zirconium disulfide (P-3m1) | PET-MAD-S 1.6+D3(BJ) (machine-learned potential) (remark: without LO-TO splitting) | ω_max(Γ) 324 1/cm [expt.: highest zone-centre phonon 334 cm⁻¹ (1T trigonal, 300 K, micro-Raman spectroscopy)]
InGa2As3 (I-4m2), +1.6% biaxial strain in the (001) plane, other dimensions held | PBEsol (remark: without LO-TO splitting) | ω_max(Γ) 241 1/cm
Sn₂CSi₅ (Pm) | PET-OMat-S (machine-learned potential) (remark: without LO-TO splitting) | ω_max(Γ) 668 1/cm
Sr2PH (P3m1) | PET-OMat-S (machine-learned potential) (remark: without LO-TO splitting) | ω_max(Γ) 736 1/cm
Hf3Zr2S10 (P-3m1) | MACE-MPA-0+D3(BJ) (machine-learned potential) (remark: without LO-TO splitting) | ω_max(Γ) 331 1/cm
MoSeTe (P-6m2) | PBE+D3(BJ) (remark: without LO-TO splitting) | ω_max(Γ) 337 1/cm
In6PAs5 (P3m1), +2.4% biaxial strain in the (0001) plane, other dimensions held | GFN1-xTB (tight binding) (remark: without LO-TO splitting) | ω_max(Γ) 316 1/cm
NbLi₂PO₆ (R3) | PBEsol (remark: without LO-TO splitting) | ω_max(Γ) 790 1/cm
Ga₃Pt₃BC (Amm2) | PET-OMat-S (machine-learned potential) (remark: without LO-TO splitting) | ω_max(Γ) 532 1/cm
SnGeSe2, sheet, +1% uniaxial strain along a shortest lattice vector | MACE-MPA-0 (machine-learned potential) (remark: without LO-TO splitting) | ω_max(Γ) 214 1/cm
Ge2SSe, sheet, +1% biaxial strain in its plane | PBEsol (remark: without LO-TO splitting) | ω_max(Γ) 315 1/cm
hexagonal close-packed ruthenium, (0001) in-plane biaxial strain of -1% | CHGNet 0.3.0 (machine-learned potential) (remark: without LO-TO splitting) | ω_max(Γ) 96 1/cm